Computed values

When MnTi2SnO6 [R3] (+2% biaxial strain in the (0001) plane, other dimensions held) is calculated with CHGNet 0.3.0 (machine-learned potential), the total energy per atom referenced to zero strain is 7.695 meV atom⁻¹ and the average in-plane stress (σxx + σyy)/2 (tensile > 0) is 4.873 GPa.
We ran DFT-PBEsol on HfZrTi2O8 [C222] (+0.8% uniaxial strain along [001]) and found that its calculated minimum vertical band gap is 2.219 eV.
We ran DFT-PBE on In3AlN3Sb [Pmm2] (+2.4% shear strain between [100] and [001]) and found that its D(E) averaged from about 0.2 eV below to about 0.2 eV above EF is 0.155 states/eV per atom.
In the lab, Fe0.25Ni0.75 (Pm-3m) at ambient pressure shows a saturation moment per atom of 1.22 μB (single crystal, 300 K, atomically ordered, volume magnetization). When Ni3Fe [R-3m] (at 3 GPa) is calculated with DFT-r2SCAN, the total magnetic moment per atom is 1.20 μB per atom.
When InGa2Al2Sb5 [Imm2] (+2% (100) biaxial strain) is calculated with MACE-MPA-0 (machine-learned potential), the atomic volume is 31.8 Å³/atom.
We ran DFT-PBE on Sc2FeSi2 [C2/m] and found that its formation enthalpy is -0.77 eV atom⁻¹.
We ran DFT-PBEsol on ZnSnO3 [C2/m] (under uniaxial strain of +1% in the [010] direction) and found that its CBM effective mass is 0.17 m_e.
We ran PW91 on ZrTi3O8 [Cm] (under uniaxial strain of +3% in the [100] direction) and found that its atomic volume is 12.5 Å³/atom.
Experiment gives unstrained SiC (P3m1) a volume of 10.34 Å³/atom (diffraction). When 33R-SiC (under uniaxial strain of -0.8% in the [0001] direction) is calculated with Tersoff (force field), the atomic volume is 10.0 Å³/atom.
When TlSe-type KInS2 is calculated with DFT-PBEsol, the calculated minimum vertical band gap is 2.184 eV.
We ran AM05 on Ge3Si [P-3m1] and found that its atomic volume is 22.0 Å³/atom.
We ran DFT-PBEsol on TiSi [Cmmm] (-1.2% (100) biaxial strain) and found that its lowest ω_opt(Γ) (< 0 if imaginary) is 167.8 cm⁻¹.
We ran DFT-PBE on Nb2CSi [Pmmn] and found that its D(E) averaged from about 0.2 eV below to about 0.2 eV above EF is 0.589 states/eV per atom.
When Li2CaSnO4 [P-3m1] is calculated with DFT-r2SCAN, the calculated band gap Eg is 0.00 eV.
Experimentally, unstrained Si3N4 (amorphous) has a band gap of 5.0 eV (approximate value). When beta-Si3N4 [P63/m] (ε = +2.25% along [0001], all other strain components zero) is calculated with HSE06@PBE, the calculated band gap Eg is 5.25 eV.
When Fe3CoB2 [Fmm2] (+1.6% (010) biaxial strain) is calculated with DFT (LDA), the calculated band gap Eg is 0.00 eV.
When ReFeAs [P-62m] is calculated with MACE-MPA-0 (machine-learned potential), the atomic volume is 13.4 Å³/atom.
We ran revPBE on PtPd [I41/amd] (+3.6% [001]/[110] shear strain) and found that its D(E) averaged from about 0.2 eV below to about 0.2 eV above EF is 2.003 states/eV per atom, its mean magnitude of the group velocity on the Fermi surface is 2.553 10⁵ m/s, its total energy per atom referenced to zero strain is 4.535 meV atom⁻¹ and its shearing stress is 2.690 GPa.
When HfNbTi2O8 [C222] is calculated with PET-OMat-S (machine-learned potential), the lowest ω_opt(Γ) (< 0 if imaginary) is 98.40 cm⁻¹.
We ran DFT-HSE06 on a two-dimensional crystal of PbFI and found that its calculated minimum vertical band gap is 3.673 eV.
We ran HSE06@PBE on β-Ge3N4 [P63/m] and found that its calculated minimum vertical band gap is 3.298 eV.
We ran PET-MAD-S 1.6 (machine-learned potential) on Sn4SSe3 [P4/mmm] and found that its atomic volume is 26.8 Å³/atom.
When PtGe2Se3 [Immm] is calculated with WC, the D(E) averaged from about 0.2 eV below to about 0.2 eV above EF is 0.368 states/eV per atom.
We ran DFT-PBEsol on KInP2S7 [C2] (-1.5% (010) biaxial strain) and found that its CBM effective mass is 1.26 m_e.